Simulation summary

formula	space group	system	theory	remark	EA [eV]	experimental value
LuTaO4	P2/c	(001) surface, 10.5 Å film	HSE06@PBE	-	2.49	-
rutile TiO2	P42/mnm	(100) surface, 4.6 Å film	PBEsol	-	4.70	TiO2 (rutile, P42/mnm): electron affinity 3.9 eV (approximate)
Li2CaSiO4	I-42m	(100) surface, 12.6 Å film	HSE06@PBE	doubtful: the cell may not be fully relaxed	2.61	-
AlGaAs2	Cm, No. 8	(010) surface, t_film = 6.0 Å	r2SCAN	-	4.46	-
SnSiO4	Cmmm	(010) surface, 12.9 Å film	LDA	-	5.97	-
LaYO3	P3m1	(11-20) surface, 7.6 Å film	PBE	-	1.22	-
Ge3C	P3m1, No. 156	(11-20) surface, t_film = 7.2 Å	PBE	-	4.19	-
Al2NP	P3m1, No. 156	(11-20) surface, t_film = 5.2 Å	LDA	-	4.18	-
TiSnS4	P2/m, No. 10	2D sheet, 1-layer slab	r2SCAN	-	6.37	-
Li3Bi	P63/mmc, No. 194	(0001) surface, t_film = 8.5 Å	PBE+D3(BJ)	-	1.80	-
Mg2ZnO3	Immm, No. 71	(010) surface, t_film = 8.6 Å	r2SCAN	-	2.02	-
CdF2	-	(111) film, about 10 Å thick	PBEsol	-	5.33	-
SiO2	I-4, No. 82	(110) surface, t_film = 6.3 Å	PBE	-	4.65	SiO2 (amorphous): electron affinity 0.9 eV (298 K)
Pb4SnSe5	R-3m, No. 166	(11-20) surface, t_film = 6.6 Å	LDA	-	4.28	-
MoSeTe	-	2D sheet	HSE06	doubtful	4.00	-
Ga2Al3As5	Imm2, No. 44	(100) surface, t_film = 8.1 Å	LDA	doubtful: the k-points may have missed a band edge, or a crossing of bands	4.31	-
InGaS2	-	neutral V_S center (next to 3 In) in a sheet, 36-atom supercell	r2SCAN	doubtful	4.59	-
HfSiO4	Cmmm, No. 65	(010) surface, t_film = 6.5 Å	LDA	-	5.72	-
InS	P63/mmc, No. 194	2D sheet, 1-layer slab	vdW-DF-C09	-	4.38	-
MoWP2Br2	-	2D sheet	r2SCAN	doubtful	3.02	-
zinc-blende ZnSe	F-43m	(110) surface, 12.0 Å film	revPBE+D3(BJ)	-	3.66	electron affinity 4.12 eV ((110) face, photoemission ionisation energy minus band gap)
ZnAs	Pbca, No. 61	(010) surface, t_film = 11.0 Å	PW91	-	4.03	-
InNbO4	P2/c	(001) surface, 5.1 Å film	LDA	-	4.64	-
Nb2O5	Pmmn, No. 59	(010) surface, t_film = 19.3 Å	PW91	-	4.91	Nb2O5 (phase not stated): electron affinity 4.25 eV (from conduction band minimum versus vacuum)